Computed values

When a 2D slab of Bi3SbTe6 [Pm] (1 ML) is calculated with PBE+D3(BJ), the calculated minimum direct energy gap is 1.172 eV. We ran HSE06 on the (111) surface of cubic Ag2O [Pn-3m] (5.6 Å film) and found that its calculated minimum direct energy gap is 1.578 eV. Experiment gives bulk Ag2O (Pn-3m) a band gap of 1.2 eV (approximate value). We ran optB88-vdW on a 2D slab of FeOCl-type HfNCl (1 ML) and found that its calculated minimum direct energy gap is 2.372 eV. In experiments on bulk HfNCl (R-3m), the smallest direct gap is 4.0 eV (powder, optical spectroscopy). When the (11-20) surface plane of Cs2FI [R-3m] (film thickness 7.2 Å) is calculated with PBEsol, the calculated minimum direct energy gap is 3.729 eV. When the (100) surface of Si2C [Imm2] (8.1 Å film) is calculated with PBEsol (remark: doubtful: the gap is so narrow that the bands may be crossed or inverted), the calculated minimum direct energy gap is 0.252 eV. When the (001) surface plane of scheelite HfGeO4 (film thickness 7.8 Å) is calculated with LDA, the calculated minimum direct energy gap is 3.838 eV. We ran PBE0@PBE on the (10-10) surface plane of MgS [P6_3mc] (film thickness 10.4 Å) and found that its calculated minimum direct energy gap is 4.341 eV. When the (0001) surface plane of α-quartz SiO2 [P3_121] (film thickness 12.7 Å) is calculated with PBEsol, the calculated minimum direct energy gap is 3.791 eV. In the lab, bulk SiO2 (P42/mnm) shows an optical gap of 8.75 eV (single crystal, 290 K, optical absorption threshold). We ran HSE06@PBE on the (11-20) surface of MgCdZnTe3 [P3m1] (4.5 Å film) and found that its calculated minimum direct energy gap is 3.044 eV. We ran HSE06 on the (11-20) surface plane of In2NP [P3m1] (film thickness 3.9 Å) and found that its calculated minimum direct energy gap is 2.536 eV. We ran HSE06@PBE on the (11-20) surface plane of ferroelectric LiTaO3 [R3c] (film thickness 10.3 Å) and found that its calculated minimum direct energy gap is 5.312 eV. Experiment gives bulk LiTaO3 (R3c) a smallest direct gap of 4.9 eV (298 K). We ran PBE on the (110) surface plane of cubic AlSb (film thickness 6.6 Å) (remark: doubtful: the gap is so narrow that the bands may be crossed or inverted) and found that its calculated minimum direct energy gap is 0.466 eV. Experimentally, bulk AlSb (F-43m) has a smallest direct gap of 2.22 eV (300 K). We ran HSE06@PBE on the (11-20) surface plane of ordered In0.5Al0.5P0.5As0.5 [P3m1] (film thickness 4.1 Å) and found that its calculated minimum direct energy gap is 2.759 eV. We ran HSE06@PBE on a sheet of Sb4SSeTe4 [Pm] (1 layer) and found that its calculated minimum direct energy gap is 1.225 eV. When a 2D slab of BN [P-6m2] (3 layers thick) is calculated with HSE03, the calculated minimum direct energy gap is 5.674 eV. Measurements on BN (hexagonal (h-BN), P63/mmc) find a smallest direct gap of 6.45 eV (film, doped, 300 K, photocurrent excitation spectroscopy). When the (001) surface plane of TiGe2O6 [C2] (film thickness 11.7 Å) is calculated with HSE06, the calculated minimum direct energy gap is 5.858 eV.